AlCu<sub>2</sub>GaO<sub>4</sub> (space group P-3m1), -0.5% uniaxial strain along [11-20] by PBE0 -> calculated band gap 3.63 eV; vs expt.: unstrained CuAl0.5Ga0.5O2 (alloy, R-3m): band gap = 2.84 eV (optical absorption)
Sn2C3 (space group R3m) by LDA -> volume 13.6 Å³/atom
GaAl2SbAs2 (space group I-4m2), at 6 GPa by r²SCAN+D3(BJ) -> mean electron effective mass 0.34 m_e
Ni<sub>4</sub>Pd<sub>3</sub> (space group R-3m), spins alternating (11-20) planes by PBEsol -> largest spin moment on one atom 0.231 μB, energy relative to the ferromagnetic start 71.83 meV per Ni atom
HfTa<sub>3</sub> (space group P-6m2) by PET-OMAD-S (machine-learned potential) -> formation energy 0.25 eV/atom
InLiSe<sub>4</sub>Zn<sub>2</sub> (space group I-42m), at 0.5 GPa by r2SCAN -> calculated smallest direct gap 1.990 eV
Mg<sub>3</sub>SeTe<sub>2</sub> (space group Imm2) by LDA (remark: doubtful) -> lowest optical phonon at the zone centre (negative if imaginary) -35.25 cm⁻¹
AlGa<sub>2</sub>N<sub>3</sub> (space group P3m1), +2.4% biaxial strain in the (10-10) plane, other dimensions held by PBE -> energy relative to the unstrained cell 16.58 meV/atom, mean in-plane stress, positive in tension 9.401 GPa
MoS<sub>4</sub>Sn, two-dimensional (2D) nanosheet by PBE -> density of states within about 0.2 eV of the Fermi level 0.409 states/eV per atom
AlLuO<sub>8</sub>Ta<sub>2</sub> (space group P2) by r2SCAN -> mean distance from the Al site to its 8 nearest neighbours 2.272 Å
Mo<sub>5</sub>Nb (space group Cmmm), +2% biaxial strain in the (001) plane by PBEsol -> longest distance from Mo to its first shell of neighbours 3.213 Å, strain normal to the (001) plane -1.830 %
In<sub>4</sub>O<sub>4</sub>SSe (space group Pmmm), +1% biaxial strain in the (001) plane by PBEsol -> volume 17.6 Å³/atom
CoNi<sub>3</sub>Si<sub>4</sub> (space group Pm), +1.5% biaxial strain in the (010) plane by CHGNet 0.3.0 (machine-learned potential) (remark: doubtful: it relaxed to a cell whose proportions differ from the given one's by over 8%) -> volume 12.1 Å³/atom
F<sub>4</sub>MgZn (space group Cmmm), +3% shear strain between [010] and [001] by PBE -> lowest optical phonon at the zone centre (negative if imaginary) 78.36 cm⁻¹, mean electronic relative permittivity 2.219
4H-CSi by GFN1-xTB (tight binding) -> mean electron effective mass 0.54 m_e; vs expt.: electron mass = 0.36 m_e (4H, 300 K)
S<sub>6</sub>Ta<sub>2</sub>W (space group Cm), +1.5% biaxial strain in the (001) plane by PBE+D3(BJ) -> longest distance from W to its first shell of neighbours 2.431 Å, strain normal to the (001) plane -0.431 %